Computed values

| Compound | Space group | Case | Theory | Remark | Result | experimental value |
|---|---|---|---|---|---|---|
| In₅BN₄P₂ | P3m1 | (0001) in-plane biaxial strain of -1% | SevenNet-0+D3(BJ) (machine-learned potential) | - | volume 16.4 Å³ per atom | - |
| hexagonal diamond Si | P63/mmc | +2.4% uniaxial strain along [1-100], other dimensions held | PBEsol | without LO-TO splitting | highest zone-center phonon frequency 494 cm⁻¹ | unstrained Si (4-layer polytype, P63/mmc): highest zone-centre phonon = 516 cm⁻¹ (powder, Raman at room temperature) |
| RuK₂Cl₃Br₃ | R3m | (0001) in-plane biaxial strain of +3% | revPBE | - | density of states within about 0.2 eV of the Fermi level 0.667 states/eV per atom; spin polarisation near the Fermi level -99.99 %; largest spin moment on one atom 1.446 μB | - |
| ordered HfS₀.₅SeTe₀.₅ | P3m1 | P = 1 GPa | PBE+D3(BJ) | - | density of states within about 0.2 eV of the Fermi level 0.205 states/eV per atom | - |
| pyrargyrite (silver thioantimonite) | - | (0001) in-plane biaxial strain of +2.4% | PET-OMat-S+D3(BJ) (machine-learned potential) | - | volume 21.3 Å³ per atom | unstrained Ag3SbS3 (R3c): volume = 21.91 Å³/atom (diffraction) |
| AlGa₅As₅P | P3m1 | - | PBE | - | volume 23.4 Å³ per atom | - |
| ordered Na₂InSb₀.₅As₀.₅ | P4/mmm | - | PBEsol | - | formation energy -0.18 eV per atom | - |
| Li₂GeMoS₆ | R3̄ | - | PET-MAD-S 1.6 (machine-learned potential) | - | shear modulus (Hill average) 29.92 GPa; Young's modulus (Hill average) 76.50 GPa; elastic constant C11 93.14 GPa; elastic constant C12 26.01 GPa; elastic constant C13 42.69 GPa; elastic constant C33 118.1 GPa | - |